Calculated properties

[HSE] Al2Ge2O7 in P2/m: calculated smallest valence-to-conduction band separation at the same k-point = 4.64 eV
[r2SCAN+U+rVV10] GeW₂O₇ in C2/c, no. 15: calculated smallest valence-to-conduction band separation at the same k-point = 0.89 eV
[HSE] Cs₃HSe₂O₈ phase III: calculated smallest valence-to-conduction band separation at the same k-point = 6.09 eV
[r²SCAN] Y₂CuHfO₆ in C2/m, no. 12: calculated smallest valence-to-conduction band separation at the same k-point = 1.75 eV
[HSE] Li₄AlBO₂N₂ in Pmmn, no. 59: calculated smallest valence-to-conduction band separation at the same k-point = 5.04 eV
[r2SCAN+rVV10] Bi2ZnZrO6 in P21/c: calculated smallest valence-to-conduction band separation at the same k-point = 3.33 eV
[HSE] Ag₃Cd₂Al₃O₈ in P4̄, no. 81: calculated smallest valence-to-conduction band separation at the same k-point = 1.96 eV, calculated fundamental gap including spin–orbit effects = 1.64 eV
[HSE] Mg₂SbI in I4̄2d, no. 122: calculated smallest valence-to-conduction band separation at the same k-point = 2.44 eV
[r2SCAN+rVV10] Zn2TeS in P3: calculated smallest valence-to-conduction band separation at the same k-point = 0.79 eV
[r2SCAN+rVV10] AuRuF₇ in P2₁2₁2₁, no. 19: calculated smallest valence-to-conduction band separation at the same k-point = 0.81 eV
[HSE] perovskite CaMnO₃ in Pnma, no. 62: calculated smallest valence-to-conduction band separation at the same k-point = 2.59 eV; vs lab value: band gap 1.55 eV (onset of optical conductivity)
[HSE] Pb₂TiVO₆ in I4mm, no. 107: calculated smallest valence-to-conduction band separation at the same k-point = 3.18 eV
[r²SCAN] ZnO in F-43m: calculated smallest valence-to-conduction band separation at the same k-point = 1.13 eV; vs lab value: band gap 3.27 eV (zinc blende)
[HSE] CaI₂ in P4₂/mnm, no. 136: calculated smallest valence-to-conduction band separation at the same k-point = 4.42 eV
[HSE] Cd₃IrO₆ in Ia3̄, no. 206: calculated smallest valence-to-conduction band separation at the same k-point = 1.74 eV, theoretical density = 7.85 g/cc, formation energy ΔEcp relative to the most competing phases = 65 meV/atom
[HSE] Ca3SeF4 in R-3m: calculated smallest valence-to-conduction band separation at the same k-point = 3.93 eV
[HSE] Ag₂Cu(SO₄)F₂ in Cm, no. 8: calculated smallest valence-to-conduction band separation at the same k-point = 3.53 eV
[r²SCAN] SnMo₂O₆ in P2₁, no. 4: calculated smallest valence-to-conduction band separation at the same k-point = 0.13 eV
[r2SCAN+rVV10] Zn₅Te₃Se₂ in C2, no. 5: calculated smallest valence-to-conduction band separation at the same k-point = 1.74 eV
[r2SCAN+U+rVV10] MgCr(CO₃)₂ in P1̄, no. 2: calculated smallest valence-to-conduction band separation at the same k-point = 3.39 eV
[r2SCAN+U] Ni4AlGeO8 in R3m: calculated smallest valence-to-conduction band separation at the same k-point = 0.91 eV
[r2SCAN+U] MnAlZrO₅ in Pbam, no. 55: calculated smallest valence-to-conduction band separation at the same k-point = 1.20 eV
[r2SCAN+U] Al₂Ti₃O₅ in P2₁/m, no. 11: calculated smallest valence-to-conduction band separation at the same k-point = 0.61 eV
[r²SCAN] NaRuO₃ in R3̄, no. 148: calculated smallest valence-to-conduction band separation at the same k-point = 1.04 eV
[HSE] NaAgPdSe2 in Cmc21: calculated smallest valence-to-conduction band separation at the same k-point = 1.39 eV
[HSE] Cd₃ZnCr₈S₁₆ in P6₃mc, no. 186: calculated smallest valence-to-conduction band separation at the same k-point = 2.14 eV
[r²SCAN] NaAgSiF₆ in P2₁/c, no. 14: calculated smallest valence-to-conduction band separation at the same k-point = 3.80 eV
[r2SCAN+U] Ni2ScNbO6 in P-1: calculated smallest valence-to-conduction band separation at the same k-point = 1.98 eV
[r²SCAN] Mg₃NbO₅ in C2/m, no. 12: calculated smallest valence-to-conduction band separation at the same k-point = 1.95 eV
[HSE] TlCd₂AuS₄ in I4/m, no. 87: calculated smallest valence-to-conduction band separation at the same k-point = 1.31 eV
[r2SCAN+U] SrY2NiO5 in P21/c: calculated smallest valence-to-conduction band separation at the same k-point = 2.78 eV
[HSE] Na2BeS2 in Ibam: calculated smallest valence-to-conduction band separation at the same k-point = 4.90 eV